Calculations on cobalt(II) metavanadate (CoV2O6) in C2 with hybrid DFT (HSE06) yield a theoretical direct gap E_g^dir of 3.06 eV. Calculations on calcium tetrafluoroberyllate (CaBeF4) in I4_1/amd with hybrid DFT (HSE06) yield a theoretical direct gap E_g^dir of 10.37 eV. Calculations on BaMgS2 in R-3m with hybrid DFT (HSE06) yield a theoretical direct gap E_g^dir of 3.64 eV. Calculations on rubidium tellurate (Rb2TeO4) in I-4 with hybrid DFT (HSE06) yield a theoretical direct gap E_g^dir of 4.87 eV. With vdW-DF-cx, we obtain for Cu3TaSe4 in P-43m a theoretical direct gap E_g^dir of 1.93 eV. With r²SCANh, we obtain for ZnBeSe2 in P-4m2 a theoretical direct gap E_g^dir of 3.61 eV, a crystallographic density D_x of 4.85 g cm⁻³ and a signed distance to the hull of all other phases (positive above) of 27 meV atom⁻¹. Calculations on KCeAuS3 in Cmcm with hybrid DFT (HSE06) yield a theoretical direct gap E_g^dir of 1.94 eV. With r²SCAN+rVV10, we obtain for Ba2HgP2 in Cmc2_1 a theoretical direct gap E_g^dir of 0.59 eV. With DFT (PBE), we obtain for BeP2N4 in P21/m a theoretical direct gap E_g^dir of 2.85 eV. With hybrid DFT (HSE06), we obtain for NaLiCuSb in F-43m a theoretical direct gap E_g^dir of 1.19 eV, a crystallographic density D_x of 4.97 g cm⁻³ and a signed distance to the hull of all other phases (positive above) of 60 meV atom⁻¹. With hybrid DFT (HSE06), we obtain for Hg3O2Cl2 in P2_1/c a theoretical direct gap E_g^dir of 1.34 eV. Calculations on AgCuSc2S4 in P3m1 with HSEsol yield a theoretical direct gap E_g^dir of 2.74 eV, a crystallographic density D_x of 4.25 g cm⁻³ and a signed distance to the hull of all other phases (positive above) of 3 meV atom⁻¹. With DFT (PBE), we obtain for La2ScAlO6 in Fm-3m a theoretical direct gap E_g^dir of 3.21 eV. With hybrid DFT (HSE06), we obtain for Cs2NaMoF6 in Fm-3m a theoretical direct gap E_g^dir of 4.58 eV. Calculations on RbCaH3 in Pm-3m with hybrid DFT (HSE06) yield a theoretical direct gap E_g^dir of 4.46 eV. Measurements on Ag2Se (P212121) find a band gap of 0.07 eV (approximate). With hybrid DFT (HSE06), we obtain for disilver selenide (Ag2Se) in Cmc2_1 a theoretical direct gap E_g^dir of 1.21 eV. As measured, Cu2ZnGeS4 (I-4) has a band gap of 2.11 eV (10 K, optical transmission). As measured, Cu2ZnGeS4 (orthorhombic wurtz-stannite, Pmn21) has a density of 4.35 g/cm³ (calculated from X-ray cell). Calculations on kesterite Cu2ZnGeS4 in I-4 with HSEsol yield a theoretical direct gap E_g^dir of 2.04 eV, a crystallographic density D_x of 4.48 g cm⁻³ and a signed distance to the hull of all other phases (positive above) of -19 meV atom⁻¹. With hybrid DFT (HSE06), we obtain for zirconium oxide sulfide (ZrOS) in R-3m a theoretical direct gap E_g^dir of 3.25 eV. Calculations on RbSr2Br5 in I4/mcm with hybrid DFT (HSE06) yield a theoretical direct gap E_g^dir of 5.65 eV. Calculations on NaTl2AlF6 in Fm-3m with hybrid DFT (HSE06) yield a theoretical direct gap E_g^dir of 5.68 eV, a crystallographic density D_x of 6.38 g cm⁻³ and a signed distance to the hull of all other phases (positive above) of -15 meV atom⁻¹. With r²SCAN+rVV10, we obtain for Ba2IrO5 in P4/mmm a theoretical direct gap E_g^dir of 0.74 eV. Calculations on AgMoF8 in P2_1 with r²SCAN+U yield a theoretical direct gap E_g^dir of 0.46 eV. With hybrid DFT (HSE06), we obtain for γ-phosphorus(V) nitride a theoretical direct gap E_g^dir of 4.82 eV. Calculations on SrSnN2 in Pna2_1 with hybrid DFT (HSE06) yield a theoretical direct gap E_g^dir of 2.42 eV.